AuAg<sub>2</sub>Sn<sub>4</sub> (C2/m, monoclinic), +3% (001) biaxial strain by HSE12s → theoretical energy gap 0.00 eV
V<sub>2</sub>NiRh (Cmcm, orthorhombic), +2% axial strain in the [100] direction by r2SCAN → theoretical energy gap 0.00 eV
MgHg<sub>2</sub>Te<sub>3</sub> (Imm2, orthorhombic) by HSEsol → theoretical energy gap 0.93 eV
C<sub>20</sub>H<sub>10</sub>N<sub>2</sub> (P-1, triclinic), pressure: 4 GPa by rVV10 (remark: doubtful: the cell isn't fully relaxed) → theoretical energy gap 0.63 eV
CsAlS<sub>2</sub> (C2/c, monoclinic), -2.25% [010] uniaxial strain, lateral dimensions fixed by HSE06 → theoretical energy gap 4.59 eV
Hf<sub>2</sub>Ni<sub>3</sub>CuGa<sub>2</sub> (P3m1, trigonal), +0.75% axial strain in the [0001] direction by r2SCAN → theoretical energy gap 0.00 eV
HgMn<sub>3</sub>Se<sub>3</sub>Te (P3m1, trigonal) by PBEsol+SOC (remark: not the ground state) → theoretical energy gap 0.00 eV
CsCdIrCl<sub>6</sub> (P312, trigonal) by HSEsol → theoretical energy gap 3.86 eV
ordered InP<sub>0.4</sub>As<sub>0.2</sub>Sb<sub>0.4</sub> (I-4m2, tetragonal) by PBEsol+D3 → theoretical energy gap 0.00 eV
BaPt2P (I41/amd), +3% biaxial strain in the (110) plane by MGGAC → theoretical energy gap 0.00 eV
ZrPt<sub>6</sub>Ag (Amm2, orthorhombic) by r2SCAN → theoretical energy gap 0.00 eV
Zr4N4BrClI2 (Aem2) by HSE06+D3 → theoretical energy gap 2.69 eV
CF<sub>2</sub>OS (P2<sub>1</sub>/c, monoclinic), -1.5% (010) biaxial strain by r2SCANh → theoretical energy gap 4.65 eV
Au<sub>8</sub>Ag<sub>3</sub> (C2/m, monoclinic), -3% (001) biaxial strain by HSE06 → theoretical energy gap 0.00 eV
VRhAuZn (I-4m2, tetragonal), at the lattice parameters of TaRhAuZn by LDA → theoretical energy gap 0.00 eV
MoFe<sub>4</sub>Au (F-43m, cubic), ε<sub>biax</sub> = +2% in the (001) plane, all other strains zero by r2SCAN (remark: doubtful) → theoretical energy gap 0.00 eV
Hf<sub>2</sub>Pb<sub>2</sub>C (R-3m, rhombohedral) by PBEsol → theoretical energy gap 0.00 eV
La3YLu2O9 (P3m1) by HSEsol → theoretical energy gap 5.24 eV
HfTi<sub>2</sub>Cr<sub>2</sub>N<sub>5</sub> (R3m, rhombohedral), +2.4% (0001) biaxial strain by HSE12 → theoretical energy gap 0.00 eV
Mn<sub>3</sub>Co<sub>4</sub>Ga (I4/mmm, tetragonal) by PBEsol → theoretical energy gap 0.00 eV
scheelite scandium vanadate, -0.5% (001) biaxial strain by SCAN+rVV10 → theoretical energy gap 2.86 eV [experimental value: unstrained ScVO4 (I41/amd): optical gap 3.49 eV (77 K, lowest band of the luminescence excitation spectrum)]
C<sub>6</sub>H<sub>4</sub>F<sub>8</sub>N<sub>2</sub>O<sub>6</sub> (P-1, triclinic) by r2SCAN+rVV10 → theoretical energy gap 4.76 eV
C2H4Sb4 (P21/c), +2% biaxial strain in the (010) plane, other dimensions held by HSE06+D3(BJ) → theoretical energy gap 0.00 eV
rock-salt cadmium telluride (Fm-3m, cubic), +1.5% (111) biaxial strain by HSE06 → theoretical energy gap 0.00 eV [experimental value: unstrained CdTe (phase not stated): band gap 1.5 eV (rounded value)]